1. InTlS₂-III (space group P6₃/mmc, hexagonal): HSE calculated energy band gap 0.97 eV [measured: InTlS2 (C2/c): band gap = 2.2 eV (indirect)]
2. InRuO4 (space group I41md): r²SCAN shear modulus μ 58 GPa, elastic modulus 159 GPa
3. NbCrCa₂O₆ (space group P2₁/c, monoclinic): r²SCAN average volume per atom 11.4 Å^3/atom
4. ZrOSe (space group P2₁3, cubic): an optimally tuned hybrid (PBE-based) tuned fraction of short-range exact exchange 29.0 %, spread Ω of the Wannier function used in the optimal tuning 2.56 Å²
5. IrSrBa₂O₆ (space group C2/m, monoclinic): r²SCAN+rVV10 magnetic moment 0.00 Bohr magnetons per atom
6. MnNa₂Se₂ (space group Ibam, orthorhombic): r²SCAN shear modulus μ 14 GPa, elastic modulus 36 GPa
7. YSc2N3 (space group P-3m1): r²SCAN+rVV10 average volume per atom 12.4 Å^3/atom
8. Hf₅Ge₃ (space group I4/mcm, tetragonal): r²SCAN shear modulus μ 81 GPa, elastic modulus 204 GPa
9. Ga₂MgGeN₄(102) (space group I4̄2m, tetragonal): r²SCAN valence band maximum below the vacuum level 5.26 eV
10. AlCd₂₄Hg₈Te₃₂ (space group Cm, monoclinic), no spin: r²SCAN+rVV10 theoretical density 6.23 g/cm³, cohesive energy of the solid 2.27 eV/atom, density of states at the Fermi level 0.102 per eV per atom
11. arsenopyrite-type RuSbTe (space group P21/c): HSE calculated lowest direct bandgap 1.28 eV [measured: band gap = 0.5 eV]
12. In₂Ca₃Ge₃O₁₂ (space group Ia3̄d, cubic), start: r²SCAN: G₀W₀@r²SCAN lowest direct QP gap from one-shot GW starting from r2SCAN 5.44 eV, lowest direct bandgap relative to the fundamental bandgap (one-shot GW from r2SCAN) 0.00 eV
13. Cu₁₂NbO₁₆P₃ (space group P3m1, trigonal): r²SCANh enthalpy of formation -1.32 eV/atom
14. Mn3AlC (space group Pm-3m): r²SCAN highest magnetic moment on any atom 2.96 μ_B, magnetic polarization J 0.00 T, magnitude of the spin polarisation P at the Fermi energy 0.00 %, energy by which FM order is favored over the best competing order -16 meV per magnetic atom [measured: ordered moment = 1.25 μB (perovskite type, for Mn), saturation moment per atom = 0.75 μB (cubic perovskite)]
15. GaMn₇N₂ (space group P4/mmm, tetragonal): r²SCAN B0 121 GPa
16. TaSnS₂ (space group P6₃/mmc, hexagonal): r²SCAN calculated energy band gap 0.00 eV [measured: band gap = 0 eV (a metal, no gap)]